{"formula": "Hf2Ta3C5", "sg": "C2/m", "case": "-1% uniaxial strain along [010]", "xc": "DFT-PBE", "calculated band gap [eV]": 0.00}
{"formula": "Li2TaNbO6", "sg": "C2", "case": "-2.25% biaxial strain in the (001) plane", "xc": "MACE-MPA-0 (machine-learned potential)", "volume per atom [A^3/atom]": 12.1}
{"formula": "SrTi3O6", "sg": "P4/mmm, no. 123", "xc": "DFT-PBEsol", "formation energy per atom [eV atom⁻¹]": -2.77}
{"formula": "ZrReSe4", "sg": "P-6m2, no. 187", "xc": "PBE+D3(BJ)", "formation energy per atom [eV atom⁻¹]": -0.63}
{"formula": "SnZnO2", "sg": "P4mm, no. 99", "xc": "r2SCAN+D3(BJ)", "electron effective mass m* [mₑ]": 0.51}
{"formula": "SiC", "sg": "P-3m1", "lab value": "SiC (R3m): volume = 10.33 Å³/atom (diffraction)", "xc": "DFT-PBEsol", "volume per atom [A^3/atom]": 10.6}
{"formula": "YBiTe2", "sg": "P3m1, no. 156", "case": "applied [1-100]–[0001] shear of +5.4%", "xc": "PBE+D3(BJ)", "energy relative to the unstrained structure [meV/atom]": 6.671, "stress in shear [GPa]": 1.154}
{"formula": "Na3SbO3", "sg": "I-43m, no. 217", "case": "under 3 GPa", "xc": "HSE06@PBE", "calculated band gap [eV]": 4.06}
{"formula": "Pt3PdGeSi3", "sg": "Pm", "case": "+3% biaxial strain in the (010) plane, other dimensions held", "xc": "DFT-PBE", "calculated band gap [eV]": 0.00}
{"formula": "Fe3Co", "sg": "Pm-3m, no. 221", "xc": "DFT-PBE", "D_calc [g/cc]": 7.988, "average nearest-neighbor distance [Å]": 2.553, "unit-cell parameter a [Å]": 3.611, "average Co-site bond length (12 nearest neighbors) [Å]": 2.553}
{"formula": "Zn2SSe", "sg": "Amm2, no. 38", "xc": "DFT (LDA)", "formation energy per atom [eV atom⁻¹]": -0.44}
{"formula": "rock-salt silver chloride", "case": "(111) biaxial strain, ε = -1%", "lab value": "unstrained AgCl (Fm-3m): smallest direct gap = 5.15 eV (single crystal, direct transition at zone centre)", "xc": "GW (G0W0 from PBE)", "calculated lowest direct band-gap energy E_dir [eV]": 4.492}
{"formula": "In7AlP3Sb5", "sg": "P3m1, no. 156", "xc": "DFT-PBEsol", "unit-cell parameter a [Å]": 4.381, "c [Å]": 28.92, "D_calc [g/cc]": 5.294, "average nearest-neighbor distance [Å]": 2.639, "shortest center-to-vertex distance in the Sb coordination polyhedron [Å]": 2.747, "first-shell Sb bond distance (max.) [Å]": 2.825}
{"formula": "cristobalite-type aluminum phosphate", "sg": "I-4, no. 82", "lab value": "AlPO4 (phase not stated): density = 2.56 g/cm³ (specific gravity)", "xc": "DFT-PBE", "unit-cell parameter a [Å]": 5.090, "c [Å]": 7.455, "D_calc [g/cc]": 2.096, "average nearest-neighbor distance [Å]": 1.573}
{"formula": "Na6Li2Ni5O10", "sg": "Cm", "xc": "PBE+U", "formation energy per atom [eV atom⁻¹]": -1.38}
{"formula": "HfSnSi2O8", "sg": "I-4m2, no. 119", "case": "ε_biax = +3% in the (110) plane, all other strains zero", "xc": "DFT-PBE", "average nearest-neighbor distance [Å]": 1.760, "shortest center-to-vertex distance in the Sn coordination polyhedron [Å]": 2.184, "first-shell Sn bond distance (max.) [Å]": 2.352}
{"formula": "Co4GeSi3", "sg": "R3, no. 146", "xc": "DFT (LDA)", "remark": "doubtful: it includes the strain energy of another functional's geometry", "formation energy per atom [eV atom⁻¹]": -0.63}
{"formula": "aluminum monoselenide", "case": "sheet", "xc": "PBE0@PBE", "calculated band gap [eV]": 3.36}
{"formula": "Ga7AlP8", "sg": "P-4m2, no. 115", "xc": "PBEsol+D3", "calculated lowest direct band-gap energy E_dir [eV]": 1.446}
{"formula": "WSSe", "sg": "R3m", "case": "+1.5% biaxial strain in the (0001) plane, other dimensions held", "xc": "SevenNet-l3i5+D3(BJ) (machine-learned potential)", "energy relative to the unstrained structure [meV/atom]": 6.254, "average in-plane stress (σ_xx + σ_yy)/2 (tensile > 0) [GPa]": 3.575}
{"formula": "Fe3Ga", "sg": "Fm-3m, no. 225", "case": "constrained to the Fe3Si lattice", "lab value": "unstrained Fe3Ga (Fm-3m): ordered moment = 2.5 μB (for Fe)", "xc": "RPBE", "mean density of states in a window of roughly ±0.2 eV centred on E_F [states/eV per atom]": 0.701, "average Fermi velocity [10⁵ m/s]": 2.853, "spin polarization near the Fermi level [%]": -38.33, "largest on-site spin moment [μ_B]": 2.380}
{"formula": "ScAsSe2Te", "case": "sheet", "xc": "DFT-PBEsol", "remark": "doubtful", "CBM depth below vacuum [eV]": 4.26}
{"formula": "InGa2BP4", "sg": "P3m1", "xc": "PET-OMat-S (machine-learned potential)", "formation energy per atom [eV atom⁻¹]": -0.11}
{"formula": "platinum disulfide", "case": "sheet", "xc": "HSE06@PBE", "IP [eV]": 7.03}